Within DFT-r2SCAN, a neutral S-on-Se antisite (next to 3 Cd and 1 Zn) in Cd3Zn5S5Se3 (space group P1) (32-atom cell) is found to have a computed width of the largest electronic gap close to EF of 1.749 eV and a computed gap between the highest occupied and lowest unoccupied levels of 1.749 eV.
Within WC, a Mg_Zn center in BaZnIn3 (space group No. 107) (1/5 substitution) is found to have a density of states N(E) averaged over approximately EF ± 0.4 eV of 0.376 states/eV per atom.
Within DFT-r2SCAN, MnFeGa (110) (space group No. 107) (film 5.5 angstroms in thickness) (remark: doubtful) is found to have a work function Φ of 4.04 eV.
A Ta_Nb center in Ti2NbZn (space group No. 123) (1/8 substitution) was studied in mBEEF, where its density of states N(E) averaged over approximately EF ± 0.4 eV equals 0.984 states/eV per atom.
Within DFT-PBEsol, CeNi2Si2 (space group I4/mmm) is found to have a computed bandgap energy of 0.00 eV. Experiment gives CeNi2Si2 (I4/mmm) a band gap of 0 eV (a metal, no gap).
Within r2SCAN+D3(BJ), the (11-20) surface of Zr4InSiC2 (space group P-6m2) (6.6 Å film) is found to have a work function Φ of 2.99 eV.
Within r2SCAN+rVV10, MgFeSn2O6 (space group R3) (remark: doubtful: the run may have ended in a false, metastable or unconverged electronic or spin state) is found to have a density of states N(E) averaged over approximately EF ± 0.4 eV of 0.286 states/eV per atom, a spin polarization near the Fermi level of -94.77 % and a maximum spin magnetic moment on a single atom of 3.591 Bohr magnetons.
famatinite-type Cu3AsSe4 was studied in AM05, where its density of states N(E) averaged over approximately EF ± 0.4 eV equals 0.388 states/eV per atom.
Within DFT-HSE06, a Rb_Sr center (12-fold site) in Ruddlesden–Popper Sr3Ti2O7 (1/6 substitution) is found to have a computed width of the largest electronic gap close to EF of 2.651 eV, a computed gap between the highest occupied and lowest unoccupied levels of 0.000 eV, a cell spin magnetic moment of 1 Bohr magnetons and a maximum spin magnetic moment on a single atom of 0.414 Bohr magnetons. As measured, undoped Sr3Ti2O7 (I4/mmm) has a band gap of 3.44 eV (powder, 295 K, diffuse reflectance).
Within DFT-PBEsol, V3W3N4 (110) (space group No. 99) (film 6.1 angstroms in thickness) is found to have a work function Φ of 3.97 eV.
Within DFT-HSE06, tin sesquiselenide (space group No. 62) is found to have a computed lowest direct bandgap of 1.016 eV.
An In_Cr center in MgCrF6 (space group No. 148) (1/4 substitution) was studied in LDA+U, where its computed width of the largest electronic gap close to EF equals 1.438 eV and its computed gap between the highest occupied and lowest unoccupied levels equals 0.000 eV.